First-principles data

Zr<sub>15</sub>N<sub>16</sub> (P-1) by DFT-r2SCAN => bulk modulus 247 GPa
Ir<sub>4</sub>B<sub>3</sub> (Immm) by DFT-r2SCAN => bulk modulus 294 GPa
CuCd3 (P63/mmc) by r²SCAN+rVV10 => bulk modulus 85 GPa
Tb2CdS4 (Pnma) by DFT-r2SCAN => bulk modulus 66 GPa
Hf<sub>5</sub>MnGa<sub>3</sub> (P6<sub>3</sub>/mcm) by DFT-r2SCAN => bulk modulus 126 GPa
TaPt2 (Pnma) by DFT-r2SCAN => bulk modulus 262 GPa
ZrSiS (zirconium silicon sulfide) (P4/nmm) by DFT-r2SCAN => bulk modulus 133 GPa [observed: bulk modulus 141 GPa (tetragonal PbFCl-type, high-pressure synchrotron XRD)]
ordered In<sub>0.25</sub>Al<sub>0.75</sub>N (Pmn2<sub>1</sub>) by DFT-r2SCAN => bulk modulus 191 GPa
Ti<sub>3</sub>Ir<sub>2</sub>SnO (Fd-3m) by DFT-r2SCAN => bulk modulus 206 GPa
Ti<sub>2</sub>Sb<sub>3</sub>S<sub>4</sub> (P-1) by r²SCAN+D3 => bulk modulus 33 GPa
LiBaAlTe<sub>3</sub> (Cmcm) by DFT-r2SCAN => bulk modulus 26 GPa
Ba<sub>2</sub>CeO<sub>4</sub> (I4/mmm) by DFT-r2SCAN => bulk modulus 96 GPa
CuZr<sub>8</sub>N<sub>8</sub>S<sub>5</sub> (P2/m) by DFT-r2SCAN => bulk modulus 150 GPa
TiV2O6 (P42/mnm) by r²SCAN+U => bulk modulus 254 GPa
WCr (Pm-3m) by DFT-r2SCAN => bulk modulus 294 GPa
RbNaCa2Re2O10 (P4/nmm) by DFT-r2SCAN => bulk modulus 44 GPa
AgCuSiSe<sub>3</sub> (Cc) by r²SCAN+rVV10 => bulk modulus 65 GPa
YBi<sub>3</sub>O<sub>6</sub> (Ia-3) by DFT-r2SCAN => bulk modulus 129 GPa
Mo6C5 (P63/mmc) by DFT-r2SCAN => bulk modulus 337 GPa
Sc2B3C (Pmma) by DFT-r2SCAN => bulk modulus 214 GPa
Rb4Ta5W10N20 (Amm2) by DFT-r2SCAN => bulk modulus 218 GPa
K<sub>5</sub>Mn<sub>2</sub>O<sub>8</sub>(O<sub>2</sub>)<sub>2</sub> (P-1) by DFT-r2SCAN => bulk modulus 26 GPa
NdOBr (neodymium oxybromide) (P4/nmm) by DFT-r2SCAN => bulk modulus 30 GPa
barium nickelate (R-3m) by r²SCAN+U => bulk modulus 107 GPa
RbY<sub>3</sub>Hf<sub>2</sub>O<sub>9</sub> (P2<sub>1</sub>/m) by r²SCAN+rVV10 => bulk modulus 133 GPa
Ba<sub>7</sub>Ta<sub>6</sub>O<sub>21</sub> (P6<sub>3</sub>/mmc) by r²SCAN+rVV10 => bulk modulus 136 GPa
RbScF4 (Cmc21) by DFT-r2SCAN => bulk modulus 30 GPa
ThMg<sub>2</sub>P<sub>2</sub> (P-3m1) by DFT-r2SCAN => bulk modulus 87 GPa
La<sub>4</sub>Os (I4<sub>1</sub>/amd) by DFT (LDA) => bulk modulus 37 GPa
Mg3Ge3V2O12 (R3) by r²SCAN+U => bulk modulus 195 GPa
LaNiGa (P4/nmm) by DFT-PBEsol => bulk modulus 63 GPa
Ru2In3 (I4/mmm) by r²SCAN+rVV10 => bulk modulus 140 GPa